[DFT-PBEsol] Sc4AsTe2Se2 (C2/m): average volume per atom = 23.5 A^3/atom
[SevenNet-l3i5 (machine-learned potential)] BaSr5ZrO8 (Immm): average volume per atom = 18.5 A^3/atom
[DFT-PBEsol] Sc4Pt2AgZn (R-3m): average volume per atom = 17.8 A^3/atom
[DFT-PBEsol] Hg2MgSTe2 (Cm): average volume per atom = 30.5 A^3/atom
[hybrid DFT (HSE06)] Zr3CoNi2Al3 (P-62m): average volume per atom = 15.6 A^3/atom
[DFT-PBEsol] HfGeN2O (Cc): average volume per atom = 17.2 A^3/atom
[PET-MAD-S 1.6 (machine-learned potential)] NbTaHf2Ge2 (Immm): average volume per atom = 18.2 A^3/atom
[PET-OMat-S (machine-learned potential)] SiGe2N4 (P21/m): average volume per atom = 12.0 A^3/atom
[hybrid DFT (HSE06)] Ca2ScTaO6 (Fm-3m): average volume per atom = 12.9 A^3/atom
[EAM (force field)] AlAg (C2/m) (remark: doubtful: it relaxed to a cell whose proportions differ from the given one's by over 8%): average volume per atom = 16.7 A^3/atom [lab value: AlAg (R-3m): volume 17.18 Å³/atom (diffraction)]
[PET-OMat-S (machine-learned potential)] Al2MoNb3C2 (P3m1): average volume per atom = 14.5 A^3/atom
[DFT-PBEsol] Ir8ReMn (P4/m): average volume per atom = 13.9 A^3/atom